{"compound": "ZnMg2P2", "space_group": "#14", "method": "HSEsol", "computed lowest direct bandgap [eV]": 1.68, "mass density [g/cm3]": 3.24, "formation energy ΔE_cp relative to the most competing phases [meV per atom]": 10}
{"compound": "Al2Ba", "space_group": "#129", "method": "DFT (PBE)", "enthalpy of formation [eV atom⁻¹]": -0.3}
{"compound": "CrCsF3", "space_group": "#15", "method": "r²SCAN+U+rVV10", "magnetic moment per atom [μB/atom]": 0.0}
{"compound": "AlLi3N2", "space_group": "#122", "method": "r2SCAN meta-GGA", "average volume per atom [Å^3/atom]": 9, "lab value": "AlLi3N2 (Ia-3): volume 8.87 Å³/atom (diffraction)"}
{"compound": "AcOI", "space_group": "#129", "method": "rev-vdW-DF2", "enthalpy of formation [eV atom⁻¹]": -2.9}
{"compound": "Bi2Mg2Ca", "space_group": "#164", "method": "HSE06+D3", "enthalpy of formation [eV atom⁻¹]": -0.7}
{"compound": "ZnHgZr", "space_group": "#194", "method": "r2SCAN meta-GGA", "remark": "the magnetic order is undecided", "magnetic moment per atom [μB/atom]": 0.1}
{"compound": "PtSrSi", "space_group": "#198", "method": "DFT (PBE)", "enthalpy of formation [eV atom⁻¹]": -1.0}
{"compound": "Sc2BrCl2", "space_group": "C2/m", "method": "r2SCAN meta-GGA", "mass density [g/cm3]": 3.27, "formation energy ΔE_cp relative to the most competing phases [meV per atom]": 33, "E_coh [eV atom⁻¹]": 4.25}
{"compound": "Al7NiTi2", "space_group": "#139", "method": "r2SCAN meta-GGA", "elastic shear modulus [GPa]": 95, "elastic modulus [GPa]": 226}
{"compound": "ThBa2As2", "space_group": "#166", "method": "r²SCAN+rVV10", "magnetic moment per atom [μB/atom]": 0.0}
{"compound": "Gd2CI", "space_group": "#194", "method": "r2SCAN meta-GGA", "average volume per atom [Å^3/atom]": 24}